O4 Y2 (space group C2/m, no. 12) by BSE on r²SCAN -> O K-edge linear dichroism 1.59 Mb, BSE core-exciton binding energy of the first O K-edge peak 0.9 eV
Cd1 Ga4 O7 (space group C2/c, no. 15) by HSE06 -> calculated E_g (direct) 3.78 eV, calculated band gap in the presence of spin-orbit coupling 3.78 eV, ρ 5.23 g/cm3, signed distance to the hull of all other phases (positive above) -10 meV per atom
L12 LaSn3 (space group Pm-3m) by r²SCAN+rVV10 -> E_f -0.61 eV atom⁻¹; vs experiment: formation enthalpy -243 kJ/mol (give or take 0.021, by direct calorimetry)
Ge3 Sn1 (space group P-4m2, no. 115) by Meep, on r²SCAN -> dense-line contrast of the mask 91.6 %, mask ΔBF between two pitches 15.3 nm
Mg1 Pd3 Y2 (space group P4/mmm, no. 123) by r2SCAN -> E_f -0.82 eV atom⁻¹
Al1 N1 Zr2(20-21) (space group P6_3/mmc, no. 194) by PBEsol -> surface energy per unit area 1.86 J/m²
La3 Pt1 Si2 (space group Pnma, no. 62) by r2SCAN -> E_f -0.95 eV atom⁻¹
Bi1 In1 O2(21-30) (space group P6_3/mmc, no. 194) by r²SCAN+rVV10 -> work function Φ 3.82 eV
SrOsO3 (space group Pnma), (100) surface by r2SCAN -> work function Φ 4.73 eV
CdSnSe (space group Cmme) by r²SCAN+rVV10 -> magnetic moment 0.00 Bohr magnetons per atom
SbP (space group R3m) by r²SCAN+D4 -> magnetic moment 0.00 Bohr magnetons per atom
ilmenite-type MgTiO3(10-14) by r2SCAN -> ionization potential (IP) 7.20 eV